Calculated properties

WMoSe4 in P-6m2, no. 187 by GFN1-xTB (tight binding) => volume per atom 19.3 Å³/atom
orthorhombic SiS2 in Ibam, +0.8% biaxial strain in the (001) plane by SevenNet-0+D3(BJ) (machine-learned potential) => volume per atom 24.1 Å³/atom [observed: unstrained SiS2 (Ibam): volume 24.65 Å³/atom (diffraction)]
MnFeNi in I4mm, +2.25% uniaxial strain along [001] by MEAM (force field) (remark: not the ground state) => volume per atom 11.8 Å³/atom
MgSnO3 in R3m, no. 160, -2% biaxial strain in the (0001) plane by rev-vdW-DF2 => volume per atom 13.7 Å³/atom